DFT results

We ran HSE on Cs6Te2ClF (space group Fm-3m) and found that its computed Eg is 2.7 eV.
When Na2BeCl4 (space group Pc) is calculated with r²SCAN, the computed Eg is 5.8 eV.
When Ba₂YPaO₆ (space group No. 148) is calculated with HSE, the computed Eg is 5.5 eV.
When K₅Au₂AsO₄ (space group No. 111) is calculated with r²SCAN+rVV10, the computed Eg is 1.2 eV.
We ran GGA-PBE on NaLiBa₂Sb₂ (space group No. 59) and found that its computed Eg is 0.6 eV.
When WTeBr₄ (space group No. 79) is calculated with HSE, the computed Eg is 1.8 eV.
Experiment gives Ge2Sb2Te5 (P-3m1) an optical gap of 0.5 eV (hexagonal). We ran GW (G₀W₀@r²SCAN) on hexagonal Ge2Sb2Te5 (space group P-3m1) (start: r²SCAN) and found that its computed Eg is 0.6 eV.
When MgGa₂Te₄ (space group No. 121) is calculated with HSE, the computed Eg is 1.4 eV.
When AuSnSb (space group No. 160) is calculated with r²SCAN, the computed Eg is 0.0 eV.
We ran r²SCAN+rVV10 on Cs₃Sn₂Br₉ (space group No. 62) (spin-restricted) and found that its computed Eg is 0.9 eV.
We ran HSE on Ca₃PbS₄ (space group No. 166) and found that its computed Eg is 3.0 eV.
We ran HSE on KNa(BH₄)₂ (space group No. 166) and found that its computed Eg is 7.2 eV.
We ran GW (G₀W₀@r²SCAN) on Ag₂BaSe₂ (space group No. 164) (start: r²SCAN) and found that its computed Eg is 1.7 eV.
When caesium selenocyanate (space group No. 99) is calculated with HSE, the computed Eg is 4.2 eV.
We ran HSE on InSnSeCl (space group No. 31) and found that its computed Eg is 1.1 eV.
When SrNiSb (space group P-6m2) is calculated with r²SCAN, the computed Eg is 0.0 eV.
We ran r²SCAN on RuSn₂ (space group No. 140) and found that its computed Eg is 0.0 eV.
When PbBeGeO₄ (space group No. 82) is calculated with r²SCAN, the computed Eg is 3.9 eV.
When TlSe₃Cl (space group No. 13) is calculated with G0W0 with spin-orbit coupling, the computed Eg is 2.4 eV.
When CdZnGe₂O₆ (space group No. 148) (start: r²SCAN) is calculated with GW (G₀W₀@r²SCAN), the computed Eg is 4.3 eV.
We ran HSE on CaPb2As2 (space group P-3m1) and found that its computed Eg is 0.0 eV.
We ran HSE on CuAl₄Sb₃Te₂ (space group No. 119) and found that its computed Eg is 1.6 eV.
We ran HSE on TlBaI₃ (space group No. 129) and found that its computed Eg is 3.3 eV.
In the lab, NaAsSe2 (Pc) shows a band gap of 1.75 eV (powder, optical absorption edge). When NaAsSe₂ (space group No. 9) is calculated with HSE, the computed Eg is 1.8 eV.
When SmMgCuAs₂ (space group No. 156) is calculated with HSE (remark: 4f levels left out), the computed Eg is 0.1 eV.
We ran HSE on niobium oxydichloride (space group No. 5) and found that its computed Eg is 1.9 eV.
When La₂Ir₂I (space group No. 187) is calculated with r²SCAN+rVV10, the computed Eg is 0.0 eV.
When KNaBeH4 (space group P63) is calculated with HSE, the computed Eg is 5.7 eV.
When RbGeIBr₂ (space group No. 38) is calculated with r²SCAN+rVV10, the computed Eg is 0.6 eV.
We ran HSE on aluminium tantalate (space group No. 13) and found that its computed Eg is 5.3 eV.
We ran DD-RSH-CAM with spin-orbit coupling on Na₂GeTeO₆ (space group No. 146) and found that its computed Eg is 7.3 eV.
When TlBaSe₂ (space group No. 121) is calculated with HSE, the computed Eg is 1.9 eV.